DFT results

(11-20)-oriented trigonal intermetallic TiNiAl<sub>2</sub> surface in P3m1, 8.4 Å film / vdW-DF-cx (remark: doubtful: it includes the strain energy of another functional's geometry) / specific surface energy 1.66 J/m²
(11-20)-oriented trigonal zirconium vanadium indium carbide Zr<sub>3</sub>VIn<sub>2</sub>C<sub>2</sub> surface in P3m1, 4.9 Å film / MACE-MPA-0 (machine-learned potential) / specific surface energy 1.82 J/m²
monoclinic magnesium ruthenium phosphide Mg<sub>2</sub>Ru<sub>2</sub>P in C2/m, neutral H<sub>i</sub> center, 30-atom cell / DFT-r2SCAN / DOS within ~0.4 eV of E<sub>F</sub> 0.333 states/eV per atom
(010)-oriented monoclinic GaAlNSb surface in Cc, 7.5 Å film / MS1 / ionization energy 4.47 eV
Mg9LaGa3 in P-1 / DFT-r2SCAN / DOS within ~0.4 eV of E<sub>F</sub> 0.373 states/eV per atom
tetragonal titanium silicide Ti<sub>5</sub>Si<sub>4</sub> in P4<sub>1</sub>2<sub>1</sub>2 / MACE-MPA-0 (machine-learned potential) / formation energy per atom -0.80 eV atom⁻¹ [observed: formation enthalpy -683 kJ/mol (mass spectrometry)]
CrB-type NbB, Al<sub>B</sub> center, 1 in 14 / r²SCAN+SOC / DOS within ~0.4 eV of E<sub>F</sub> 0.237 states/eV per atom
Mg2Cd2S3Te in R3m, (11-20) surface, 6.3 Å film / DFT-PBEsol / electron affinity (EA) 3.78 eV
rhombohedral ordered Hf<sub>0.25</sub>Ti<sub>0.75</sub>S<sub>2</sub> in R-3m / MACE-MPA-0 (machine-learned potential) / compression modulus 48 GPa
(101)-oriented tetragonal yttrium nickel aluminum silicide Y<sub>2</sub>NiAl<sub>4</sub>Si<sub>2</sub> surface in I4/mmm, 8.0 Å film / DFT (LDA) (remark: doubtful: it includes the strain energy of another functional's geometry) / specific surface energy 1.64 J/m²
tetragonal intermetallic Rh<sub>4</sub>PdAl<sub>5</sub> in P4/mmm / SevenNet-0 (machine-learned potential) / V/N 13.7 Å^3/atom
(100)-oriented tetragonal intermetallic PtNi<sub>8</sub> surface in I4/mmm, 15.0 Å film / DFT-HSE06 (remark: doubtful: the cells may be in different spin or electronic states, so their differences needn't come from the stated change) / net spin moment 0.84 μB/atom